Simulation summary

formula	space group	case	method	average volume per atom [Å^3/atom]	measured
W2B	I4/mcm	+1.5% uniaxial strain along [100]	HSE06	12.3	unstrained W2B (I4/mcm): volume 12.26 Å³/atom (diffraction)
trigonal KTlS	P3m1	-	r²SCAN0	31.7	-
tetragonal KF2	I4/mmm	-	MS1	17.2	-
Zn3IrAu2	P4/mmm	-	MACE-MPA-0 (machine-learned potential)	15.4	-
orthorhombic Ta4Cu2Ni	Cmmm	-	HSEsol	14.7	-
ScInN2	R3m	-0.5% biaxial strain in the (0001) plane	r2SCAN	15.0	-
tetragonal Mg2ZnO3	I4/mmm	+1.6% [001] uniaxial strain	r2SCAN	9.5	-
rhombohedral Pt3STe3Se2	R3	-	r²SCAN+D3(BJ)	22.0	-
tetragonal Sb2O2Se	I4/mmm	-	r2SCAN	17.0	-
orthorhombic Cu3Rh	Immm	-	HSE06	12.5	-
cubic Co3Si	Pm-3m	-	MACE-MPA-0 (machine-learned potential)	10.5	-
orthorhombic YAuAgGa	Imm2	-	PET-OMat-S (machine-learned potential)	19.9	-
hexagonal Sc2SbBi	P63/mmc	-	LDA	24.8	-
rhombohedral ScInAl2N4	R-3m	at 2.5 GPa	r2SCAN	10.0	-
LuGeTe3	P-31m	-	r²SCAN+D3(BJ)	32.7	-
TlAlS2	C2/c	-	r2SCAN	25.7	-
In2Ga3P4Sb	R3m	-	PET-MAD-S 1.6 (machine-learned potential)	24.1	-
orthorhombic TiZn	Cmmm	-	TPSS	14.9	-
orthorhombic HfMoGe	Pnma	+1.5% [010] uniaxial strain	SevenNet-l3i5 (machine-learned potential)	17.4	-
tetragonal CaLaRh2	P4/mmm	-	PBEsol	20.7	-
orthorhombic YTiB4	Pmmm	-	PBEsol	10.1	-
tetragonal LaNiPdAs2	I-4m2	-	rev-vdW-DF2	18.9	-
trigonal InCdBiCl6	P312	-	HSE06	33.1	-
monoclinic Sr2AgAuPSb	Cm	-	rev-vdW-DF2	26.2	-
trigonal PtGe	P3m1	-	r2SCAN	18.7	PtGe (Pnma): volume 16.14 Å³/atom (diffraction)
tetragonal Y2PtZn	P4/mmm	-	rMS-RPBEl	22.1	-
monoclinic Ba3Pd3Zn3Ga2Si	Cm	-	PET-OMAD-S (machine-learned potential)	23.5	-
monoclinic Ba4PI4Br	C2/m	-1.6% equibiaxial strain in (100)	r2SCAN	45.3	-
orthorhombic Ta5Sn	Cmmm	-	r2SCAN	18.4	-
tetragonal Ag2CoBr4	I-42m	-	PBEsol	29.0	-
tetragonal TbSCl	P4/nmm	-	SevenNet-0 (machine-learned potential)	21.1	-
monoclinic MgCd2HgS4	Pm	-	r²SCAN+D4	24.6	-